Calculated properties

TiSrO<sub>3</sub>(10-11) surface in R-3, 13.3 Å slab by PBEsol+U => E<sub>vac</sub> − E<sub>CBM</sub> 0.31 eV [lab value: TiSrO3 (perovskite, Pm-3m): electron affinity 4.1 eV (single crystal)]
NiMg<sub>2</sub>O<sub>3</sub>(11-20) surface in P-3m1, 8.9 Å slab by PBEsol => WF 3.65 eV
GaInAuCa(010) surface in Cmc2<sub>1</sub>, 5.3 Å slab by PBEsol => DOS within ~0.2 eV of E<sub>F</sub> 0.669 states/eV per atom
Ta5Nb2Ni6 in R-3m, (10-11) surface, 4.2 Å film by r2SCAN => specific surface energy 2.85 J m-2